Calculated properties

Task: estimate the PBEsol result for BaSi (Cmcm, orthorhombic).
Answer: mass per unit volume 4.508 g/cm3, ⟨dNN⟩ 2.919 Å, a-axis length 4.968 Å, b-axis length 12.00 Å, lattice parameter c 4.088 Å and mean distance between the silicon site and the 2 closest atoms 2.469 Å
As measured, it has a density of 4.433 g/cm³ (X-ray) and a = 5.028, b = 11.929, c = 4.131 Å (diffraction, on the paper's own axes).

Q: What does PBEsol give for Al4PAs2Sb (Aem2, orthorhombic)?
A: The mass per unit volume is 3.594 g/cm3, the ⟨dNN⟩ is 2.451 Å, the a-axis length is 8.138 Å, the b-axis length is 8.131 Å and the lattice parameter c is 11.47 Å.